Simulation summary

| Formula | Symmetry | System | measured | Functional | Remark | Result |
|---|---|---|---|---|---|---|
| corundum-type In₂O₃ | - | (0001) face, slab thickness = 7.3 Å | - | SevenNet-0+D3(BJ) (machine-learned potential) | - | surface formation energy 1.23 J/m² |
| zinc blende SiGe | - | (110) face, 5.9 Å slab, dangling bonds saturated with H | - | GGA-PBE | - | electron affinity (EA) 3.13 eV |
| anatase-type ZrO₂ | - | (100) face, slab thickness = 6.0 Å | - | AM05 | - | ionization potential 6.37 eV |
| CdCl₂ (cadmium chloride) | R3̄m | 2D slab, layer count 1 | - | r2SCAN+D3(BJ) | - | cleaving energy 0.19 J/m² |
| In3GaSb3N | Pm | - | - | PET-OMat-S (machine-learned potential) | - | formation energy 0.05 eV atom⁻¹ |
| Al₂In₂PAs₃ | Cm | (010) face, slab thickness = 6.1 Å | - | HSE06@PBE | - | ionization potential 5.56 eV |
| MgZnO₂ (magnesium zinc oxide) | R3̄m | - | - | LDA | - | unit-cell parameter a 2.968 Å; cell length c 14.42 Å |
| Al₂Ga₂N₃P | Pmm2 | neutral Al-on-Ga antisite (next to 4 N), 32-atom cell, μ_i = μ_i(pure element) | - | GGA-PBEsol | doubtful: it includes the strain energy of another functional's geometry | formation enthalpy -1.71 eV |
| Al₂InGaO₆ (aluminum indium gallium oxide) | R3 | - | - | GGA-PBEsol | - | volume per atom 9.7 Å^3/atom |
| IrCo2Ga3 | P4/mmm | - | - | GGA-PBEsol | - | DOS near E_F (about ±0.2 eV) 0.421 states/eV per atom; spin polarization near the Fermi level 25.15 %; largest on-site spin moment 0.330 μ_B |
| intermetallic Co₂Pd | P3̄m1 | Ga-for-Co substitution, -1% biaxial strain in the (0001) plane (cubic {111}), 12.5% Ga substitution | - | GGA-PBEsol | - | unit-cell parameter a 2.562 Å; cell length c 6.297 Å; doped-site bond distance d_avg, averaged over the 12 nearest neighbours 2.558 Å; change in average atomic volume 0.824 % |
| AlInO₃ (aluminum indium oxide) | R3c | - | - | GGA-PBE | doubtful: it includes the strain energy of another functional's geometry | formation energy -2.17 eV atom⁻¹ |
| WGeSi | I4mm | (110) face, slab thickness = 11.5 Å | - | PET-OMat-S (machine-learned potential) | - | surface formation energy 1.70 J/m² |
| GaAlN₂ (gallium aluminum nitride) | P3m1 | neutral N monovacancy (next to 1 Al and 3 Ga), 36-atom cell, μ_i = μ_i(pure element) | - | PET-OMat-S (machine-learned potential) | - | formation enthalpy 3.12 eV |
| Sc5AlN6 | P2/m | - | - | r²SCAN | - | unit-cell parameter a 5.450 Å; b-axis length 3.140 Å; cell length c 7.689 Å |
| Ga₂AlN₃ (gallium aluminum nitride) | I4̄m2 | Mg-for-Al substitution, sublattice concentration 1/5 | - | SevenNet-0 (machine-learned potential) | - | ΔE_sub 2.15 eV |
| GeSb₂Se₂Te₂ | R3m | 2D slab, layer count 1 | - | LDA | doubtful: it includes the strain energy of another functional's geometry | formation energy -0.12 eV atom⁻¹ |
| CrB (chromium boride) | Cmcm | C-for-B substitution, sublattice concentration 1/12 | - | GGA-PBEsol | - | ΔE_sub 1.45 eV |
| ZrHfS₂Se₂ | P3̄m1 | Cl-for-Se substitution, sublattice concentration 1/8 | - | PBE+D3(BJ) | - | ΔE_sub -0.64 eV |
| VMnCS | P3m1 | - | - | PET-OMat-S (machine-learned potential) | - | K_0 176 GPa |
| intermetallic TiTaMo₂ | Imm2 | (010) face, slab thickness = 4.4 Å | - | EAM (force field) | - | surface formation energy 1.93 J/m² |
| wurtzite CdS | P63mc | (11-20) surface, 6.2 Å film | CdS (P63mc): electron affinity = 4.8 eV (single crystal, photoemission) | PBE0@PBE | - | electron affinity (EA) 3.41 eV |
| marcasite-type OsP₂ | Pnnm | - | a = 5.101, b = 5.902, c = 2.918 Å (diffraction, on the paper's own axes) | GGA-PBE | - | unit-cell parameter a 5.129 Å; b-axis length 5.937 Å; cell length c 2.948 Å |
| CrB-type CaSi | Cmcm | (001) face, slab thickness = 9.7 Å | - | GGA-PBEsol | - | average nearest-neighbor distance 2.730 Å; extent of the slab's atomic coordinates along the surface normal 8.188 Å; minimum interatomic distance 2.368 Å |
| RuIr₂Si₆ (ruthenium iridium silicide) | P3̄m1 | neutral Ir monovacancy, 36-atom supercell | - | r²SCAN | - | average outward breathing displacement of the defect's nearest neighbours -0.192 Å; maximum host-atom displacement 0.843 Å |
| intermetallic Au₆Cu | R3̄m | (112̄0) face, slab thickness = 7.3 Å | - | r²SCAN | - | WF 5.00 eV |
| InGaN₂ (indium gallium nitride) | P3m1 | neutral Li interstitial, +1% biaxial epitaxial strain on (0001) (ordered-phase indexing), 36-atom simulation cell, elemental phases as reference | - | GGA-PBEsol | - | formation enthalpy 0.42 eV |
| KNaH₂ (potassium sodium hydride) | - | film with its surfaces parallel to the (110) planes, ~10 Å slab cut parallel to the {100} planes of the cubic parent structure | - | LDA | - | computed E_g 2.53 eV |
| FeAsS | P21/c | - | - | GGA-PBEsol | - | formation energy -0.60 eV atom⁻¹ |
| Sc₂GaAlO₆ (scandium gallium aluminum oxide) | R3 | - | - | HSE | doubtful: it includes the strain energy of another functional's geometry | formation energy referenced to the R3 phases of Sc₃AlO₆ and Ga₃AlO₆ 6.359 meV atom⁻¹ |
| Au₂K₆Si₃Ge₅ | Pm | - | - | r²SCAN | - | density 3.735 g/cm3; average nearest-neighbor distance 2.792 Å; unit-cell parameter a 6.021 Å; b-axis length 11.89 Å; cell length c 6.681 Å; β angle of the conventional unit cell 90.04 deg |
| InTe (indium telluride) | C2/m | (010) face, slab thickness = 8.9 Å | - | HSE | - | ionization potential 5.29 eV |